BiMoO4 (bismuth molybdenum oxide) (space group Cmcm, #63), neutral missing bismuth atom (V_Bi), at the Bi-rich extreme
functional: r²SCAN
defect formation energy: 1.9 eV

PtSi29N40 (space group P1)
functional: r2SCAN0
theoretical band gap: 2.8 eV

intermetallic Mn3Fe (space group Pmmm, #47)
functional: r²SCAN
volume: 13 Å³/atom

LiIrGa2 (space group Fm-3m), (331) surface
functional: r²SCAN
work function: 4.1 eV

Ti2Ga2Al (space group P4/m), (121) surface
functional: r2SCAN+rVV10
work function: 4.5 eV

Ta3C (tantalum carbide) (space group C2/m, #12), (0 0 1) facet, slab: large
functional: RPBE
adsorption energy of N by RPBE: -3.12 eV

NiAs2O4 (space group P4_2/mbc, #135)
functional: r2SCAN+U
bulk modulus: 72 GPa

intermetallic La2Ni3Ir (10-11) (space group R-3m, #166), spin polarization neglected
functional: r²SCAN
surface energy: 1.3 J/m2

Y4GeN3 (21-30) (space group P6_3/mmc, #194)
functional: r²SCAN
surface energy: 1.5 J/m2

Cu2ZnIn2S5 (copper zinc indium sulfide) (space group Cm, #8), (0 1 0) facet, slab: large
functional: r²SCAN
adsorption energy of CO by r2SCAN: -0.70 eV

Hf2Zr2N3 (hafnium zirconium nitride) (space group C2/m, #12), (0 0 1) facet
functional: PBEsol
surface energy: 2.2 J/m2

β-HfNBr (space group R-3m, #166)
functional: r2SCAN+rVV10
volume: 18 Å³/atom
observed: HfNBr (Pmmn): volume = 21.12 Å³/atom (diffraction)